{"formula": "Ca2NI", "sg": "P63/mmc", "xc": "HSE", "volume [Å³ per atom]": 23}
{"formula": "In1 Ni4 Y1", "sg": "F-43m", "xc": "GGA-PBE", "bulk modulus [GPa]": 133}
{"formula": "Fe4AlCr3O12", "sg": "R32", "xc": "r2SCAN+U", "energy of formation [eV per atom]": -2.2}
{"formula": "S1 Tl1", "sg": "P21/c", "xc": "r2SCAN+rVV10", "net moment [μB per atom]": 0.0}
{"formula": "CsCl-type SrTe", "sg": "Pm-3m", "xc": "r2SCAN+rVV10", "net moment [μB per atom]": 0.0}
{"formula": "Ca2BeReN4", "sg": "I-4", "xc": "r2SCAN+rVV10", "largest atomic moment [μB]": 0.23, "magnetisation [T]": 0.00, "lead of parallel spins over the best other order [meV per magnetic atom]": -13}
{"formula": "Be1 P2 Rb4", "sg": "C2/m", "xc": "r2SCAN+rVV10", "energy of formation [eV per atom]": -0.4}
{"formula": "Ge1 Mn2 Rh3", "sg": "P-3m1", "case": "pair: Ge Mn", "xc": "PET-OMATPES, in a cluster expansion on structures that the potential relaxed and DFT didn't", "ordering energy by a learned potential's cluster expansion [meV per atom]": 21}
{"formula": "S2 Tl1 Y1", "sg": "R-3m", "xc": "GGA-PBE", "density [g/cm³]": 5.59, "energy above competing phases [meV/atom]": -57, "cohesive energy [eV/atom]": 4.60}
{"formula": "Br6 Cs2 Li1 Sb1", "sg": "Fm-3m", "xc": "DD-RSH-CAM with spin-orbit coupling", "calculated excess of the least direct gap over the band gap by DD-RSH-CAM [eV]": 0.48}
{"formula": "double perovskite LiLa2TaO6", "xc": "HSE", "calculated band gap [eV]": 5.6}
{"formula": "Ba1 I4 O12 Pd1", "sg": "P1", "xc": "r²SCAN", "density [g/cm³]": 5.15, "energy above competing phases [meV/atom]": -6, "cohesive energy [eV/atom]": 3.24}
{"formula": "Na1 Te1", "sg": "Pbam", "xc": "r2SCAN+rVV10", "net moment [μB per atom]": 0.0}
{"formula": "F6 Ga1 Sc1", "sg": "R-3", "xc": "GGA-PBE", "density [g/cm³]": 3.19, "cohesive energy [eV/atom]": 5.00}
{"formula": "Fr4RbAu5", "sg": "P4/m", "xc": "HSEsol", "volume [Å³ per atom]": 38}
{"formula": "Fe2As", "sg": "Pbcm", "lab value": "Fe2As (P4/nmm): volume 13.10 Å³/atom (diffraction)", "xc": "r²SCAN", "volume [Å³ per atom]": 13}
{"formula": "Hg", "sg": "I4/mcm", "xc": "r²SCAN", "energy of formation [eV per atom]": 0.0}
{"formula": "B2 Ca2 Mg1 Ni7", "sg": "R3m", "xc": "r²SCAN", "net moment [μB per atom]": 0.0}
{"formula": "SmTl", "sg": "Pm-3m", "xc": "GGA-PBE", "density [g/cm³]": 10.23, "energy above competing phases [meV/atom]": -33, "states at Fermi level [per eV per atom]": 0.71}
{"formula": "V2ZnC MAX phase", "xc": "GGA-PBE", "shear modulus [GPa]": 105, "Young's modulus [GPa]": 258}
{"formula": "K2SrTe2", "sg": "P-3m1", "xc": "HSE", "calculated band gap [eV]": 2.9}
{"formula": "KCdP", "sg": "P63/mmc", "xc": "r2SCAN+rVV10", "bulk modulus [GPa]": 35}
{"formula": "Al1 Cu1 P2 Se6", "sg": "R3", "xc": "r2SCAN+rVV10", "density [g/cm³]": 4.51, "energy above competing phases [meV/atom]": -18, "cohesive energy [eV/atom]": 3.48}
{"formula": "Ga2 Rh1 Zn1", "sg": "P42nm", "case": "NSP calculation", "xc": "r²SCAN", "calculated band gap [eV]": 0.0}
{"formula": "KCuZnP4", "sg": "Fdd2", "xc": "GGA-PBE", "energy of formation [eV per atom]": -0.3}
{"formula": "F6 Na1 Pd1 Rb2", "sg": "I4/mmm", "xc": "r²SCAN", "remark": "the magnetic order is undecided", "largest atomic moment [μB]": 0.61, "magnetisation [T]": 0.00, "lead of parallel spins over the best other order [meV per magnetic atom]": -1}
{"formula": "C5 V2 W3", "sg": "P-6m2", "xc": "r²SCAN", "largest atomic moment [μB]": 0.67, "magnetisation [T]": 0.00, "size of the spin polarisation at Fermi level [%]": 0.0, "lead of parallel spins over the best other order [meV per magnetic atom]": -4}
{"formula": "NiH3AsO6", "sg": "P63", "xc": "r2SCAN+rVV10", "energy of formation [eV per atom]": -1.1}
{"formula": "B4 Ru1 Sc1", "sg": "Cmmm", "xc": "GGA-PBE", "volume [Å³ per atom]": 9}
{"formula": "Ba1 Ca2", "sg": "P-3m1", "xc": "r2SCAN+rVV10", "remark": "the magnetic order is undecided", "largest atomic moment [μB]": 0.15, "magnetisation [T]": 0.02, "size of the spin polarisation at Fermi level [%]": 16, "lead of parallel spins over the best other order [meV per magnetic atom]": 4}
{"formula": "Hf7 N4 O8", "sg": "P1", "xc": "r2SCAN+rVV10", "energy of formation [eV per atom]": -3.1}
{"formula": "MnAsO4·H2O", "sg": "C2/c", "xc": "a test of r2SCAN+U's magnetic order (no splitting calculated)", "mean altermagnetic splitting in HSE06 [eV]": 0.000}